First-principles data

intermetallic FeNiSn2 (P6/mmm, no. 191)
functional: r2SCAN
remark: doubtful: it includes the strain energy of another functional's geometry
formation energy: -0.05 eV per atom

intermetallic NbWAl10 (P312, no. 149), biaxial ε∥ = +0.75%, (0001) plane
functional: PBE
strain normal to the (0001) plane: -0.391 %

indium suboxide (In2O) (Pn-3m, no. 224)
functional: r2SCAN
remark: without LO-TO splitting
highest zone-center phonon: 326 cm⁻¹

Ge2 O6 Ti1 Zr1 (Pmm2, no. 25), at 12 GPa
functional: PBEsol
calculated smallest direct gap: 1.980 eV

AgBr (F-43m)
functional: GFN1-xTB (tight binding)
volume: 31.6 Å³ per atom
observed: AgBr (Fm-3m): volume = 24.04 Å³/atom (diffraction)

chromium platinum tin antimonide (Cr2Pt2SnSb) (R3m, no. 160)
functional: PBEsol
remark: not the ground state
volume: 19.1 Å³ per atom

zinc-blende cadmium selenide
functional: Stillinger-Weber (force field)
volume: 27.7 Å³ per atom
observed: CdSe (P63mc): volume = 28.05 Å³/atom (diffraction)

Ba2Au3Sb3O8 (R32)
functional: PBE
volume: 16.7 Å³ per atom

CdZn2OTe2 (Cm)
functional: r2SCAN
density of states within about 0.2 eV of the Fermi level: 0.040 states/eV per atom

intermetallic AuPdSn2 (P-31m, no. 162), at 4 GPa
functional: WC
remark: doubtful
density of states within about 0.4 eV of the Fermi level: 0.342 states/eV per atom

EuGe2-type barium disilicide, [11-20]–[0001] shear strain: +1.5%
functional: WC
remark: doubtful
mean Fermi velocity: 5.724 10⁵ m/s

niobium tungsten sulfide (NbWS4) (Cm, no. 8), biaxial ε∥ = +2%, (100) plane
functional: r2SCAN+D3(BJ)
density of states within about 0.2 eV of the Fermi level: 0.372 states/eV per atom
energy relative to the unstrained cell: 12.45 meV/atom
mean in-plane stress, positive in tension: 5.317 GPa

scandium yttrium nitride (Sc2YN3) (Immm, no. 71)
functional: PBE
remark: doubtful
lowest optical phonon at the zone centre (negative if imaginary): 105.5 cm⁻¹

magnesium fluoride (MgF2) (Pa-3, no. 205), at 20 GPa
functional: PBEsol
remark: doubtful
hole mass (harmonic mean over directions): 2.579 m_e

lead zirconium tin oxide (Pb2ZrSnO6) (I4mm, no. 107)
functional: SevenNet-0 (machine-learned potential)
volume: 14.6 Å³ per atom

mercury zinc telluride (Hg2ZnTe3) (P3m1, no. 156)
functional: r2SCAN
remark: doubtful: the gap is so narrow that the bands may be crossed or inverted
calculated band gap: 0.13 eV

Mo1 S3 Se1 Ta1 (P3m1, no. 156)
functional: PBE+D3(BJ)
formation energy: -0.98 eV per atom

defect chalcopyrite CdAl2S4 (I-4), at 6 GPa
functional: PBE
electron effective mass: 0.33 electron masses

gallium aluminum phosphide (GaAl7P8) (Pm, no. 6)
functional: GFN1-xTB (tight binding)
elastic Debye temperature: 463.9 K

Pb2HfSnO6 (Pmm2), +2% biaxial strain in the (010) plane, other dimensions held
functional: HSE06@PBE
calculated band gap: 3.88 eV

TlAu2CrF6 (Fm-3m)
functional: PBE+U
largest spin moment on one atom: 2.920 μB

iridium oxide (IrO2), nanosheet, biaxial strain ε∥ = +1%
functional: vdW-DF
calculated band gap: 0.00 eV

titanium platinum sulfide (TiPtS4) (P2/m, no. 10)
functional: PBE
calculated band gap: 0.24 eV

intermetallic TiPtCuAl3 (Amm2, no. 38)
functional: PBEsol
volume: 14.4 Å³ per atom